Formula, Symmetry, Case, Functional, Remark, Result, experiment
NiCu2, I4/mmm, -, PBE, doubtful, density of states N(E) averaged over approximately EF ± 0.2 eV 0.588 states/eV per atom, -
MnS2, Pnnm, uniaxially strained by +0.75% along [100], PBEsol, -, density of states N(E) averaged over approximately EF ± 0.2 eV 0.271 states/eV per atom; highest spin magnetic moment among all atomic sites 1.058 Bohr magnetons; strain energy per atom 0.548 meV per atom; longitudinal stress in uniaxial tension (+) or compression (−) 1.878 GPa, "unstrained MnS2 (pyrite, Pa-3): ordered moment 5 μB (for Mn)"
Cs2MoCdF6, Fm-3m, -, PW91, -, density of states N(E) averaged over approximately EF ± 0.2 eV 0.767 states/eV per atom; spin polarisation in the vicinity of the Fermi level 100 %; highest spin magnetic moment among all atomic sites 1.670 Bohr magnetons, -
B20 MnSi, P213, +1.6% uniaxial strain along [111], AM05, -, density of states N(E) averaged over approximately EF ± 0.2 eV 0.743 states/eV per atom; spin polarisation in the vicinity of the Fermi level -29.21 %; highest spin magnetic moment among all atomic sites 0.902 Bohr magnetons, "unstrained MnSi (B20, P213): ordered moment 0.4 μB (for Mn, approximate, helical ordered state)"
FePtNi6, P4/mmm, -, revPBE, -, density of states N(E) averaged over approximately EF ± 0.2 eV 1.180 states/eV per atom; spin polarisation in the vicinity of the Fermi level -65.87 %; highest spin magnetic moment among all atomic sites 2.906 Bohr magnetons, -
RuNiAl3, I4mm, (110)-plane biaxial strain: +2%, LDA (VWN), -, density of states N(E) averaged over approximately EF ± 0.2 eV 0.312 states/eV per atom, -
AgCu2In, F-43m, -, r2SCAN, -, density of states N(E) averaged over approximately EF ± 0.2 eV 0.253 states/eV per atom; average Fermi velocity 13.50 10⁵ m/s, -
RhCo, R-3m, "+2% strain along the [1-100] axis, no transverse cell relaxation", PBEsol, -, density of states N(E) averaged over approximately EF ± 0.2 eV 1.536 states/eV per atom; average Fermi velocity 3.547 10⁵ m/s; spin polarisation in the vicinity of the Fermi level -20.94 %; highest spin magnetic moment among all atomic sites 1.770 Bohr magnetons; strain energy per atom 6.198 meV per atom; longitudinal stress in uniaxial tension (+) or compression (−) 8.326 GPa, -
CdHfBi2, R-3m, -, LDA, -, density of states N(E) averaged over approximately EF ± 0.2 eV 0.404 states/eV per atom; average Fermi velocity 7.075 10⁵ m/s, -
Mg3Cu3As4, P-43m, (001)-plane biaxial strain: +2%, PBE, -, density of states N(E) averaged over approximately EF ± 0.2 eV 0.511 states/eV per atom; strain energy per atom 3.573 meV per atom; direction-averaged in-plane stress σip (positive for tension) 1.460 GPa, -
Mg3Ag4In, R-3m, -, PBE, -, density of states N(E) averaged over approximately EF ± 0.2 eV 0.253 states/eV per atom, -
V6AsN2, P312, -, r2SCAN, -, density of states N(E) averaged over approximately EF ± 0.2 eV 0.662 states/eV per atom, -
austenitic Ni2MnGa, -, (111)-plane biaxial strain: +4.5%, PBEsol, -, density of states N(E) averaged over approximately EF ± 0.2 eV 0.705 states/eV per atom; average Fermi velocity 4.174 10⁵ m/s; spin polarisation in the vicinity of the Fermi level -32.86 %; highest spin magnetic moment among all atomic sites 3.292 Bohr magnetons; strain energy per atom 51.68 meV per atom; direction-averaged in-plane stress σip (positive for tension) 14.49 GPa, "unstrained Ni2MnGa (L2_1, Fm-3m): ordered moment 2.74 μB (for Mn, extrapolated to 0 K, polarised neutron scattering)"
D022 TaAl3, -, lattice fixed to that of MoAl3, WC, -, density of states N(E) averaged over approximately EF ± 0.2 eV 0.147 states/eV per atom, -
tetragonal Mo2B, I4/mcm, -1% biaxial strain in the (001) plane, LDA, -, density of states N(E) averaged over approximately EF ± 0.2 eV 0.684 states/eV per atom, -
NbCrN2, Pmm2, uniaxially strained by +1.2% along [001], WC, -, density of states N(E) averaged over approximately EF ± 0.2 eV 0.469 states/eV per atom; average Fermi velocity 2.621 10⁵ m/s; strain energy per atom 2.391 meV per atom; longitudinal stress in uniaxial tension (+) or compression (−) 6.714 GPa, -
NaAu2Cu2P4, P-3m1, -, LDA, doubtful, density of states N(E) averaged over approximately EF ± 0.2 eV 0.426 states/eV per atom, -
HfVSi, F-43m, -, PBEsol, -, density of states N(E) averaged over approximately EF ± 0.2 eV 1.266 states/eV per atom; average Fermi velocity 2.833 10⁵ m/s; spin polarisation in the vicinity of the Fermi level 13.03 %; highest spin magnetic moment among all atomic sites 2.124 Bohr magnetons, -
MnAuNiIn, F-43m, [110]–[001] shear strain: +1.12%, PBEsol, -, density of states N(E) averaged over approximately EF ± 0.2 eV 0.570 states/eV per atom; average Fermi velocity 5.762 10⁵ m/s; spin polarisation in the vicinity of the Fermi level -29.59 %; highest spin magnetic moment among all atomic sites 3.687 Bohr magnetons; strain energy per atom 0.327 meV per atom; shear stress 0.590 GPa, -
MnFe3, P2/m, -, PBEsol, -, density of states N(E) averaged over approximately EF ± 0.2 eV 1.076 states/eV per atom; average Fermi velocity 2.534 10⁵ m/s; spin polarisation in the vicinity of the Fermi level 47.07 %; highest spin magnetic moment among all atomic sites 2.195 Bohr magnetons, -
CoPt2Ni2Si4, P3m1, -, PBE, -, density of states N(E) averaged over approximately EF ± 0.2 eV 0.491 states/eV per atom, -
ordered Sn0.75Ge0.25, C2/m, -, PBE, -, density of states N(E) averaged over approximately EF ± 0.2 eV 0.474 states/eV per atom, -
CoNi3, R-3m, (0001)-plane biaxial strain: +1.5%, LDA, -, density of states N(E) averaged over approximately EF ± 0.2 eV 1.281 states/eV per atom; average Fermi velocity 2.786 10⁵ m/s; spin polarisation in the vicinity of the Fermi level -72.11 %; highest spin magnetic moment among all atomic sites 1.553 Bohr magnetons; strain energy per atom 7.331 meV per atom; direction-averaged in-plane stress σip (positive for tension) 7.625 GPa, "unstrained CoNi3 (alloy, Fm-3m): ordered moment 1.9 μB (for Co, neutron diffuse scattering)"
VZrTiN3, P3m1, -, LAK, -, density of states N(E) averaged over approximately EF ± 0.2 eV 0.476 states/eV per atom, -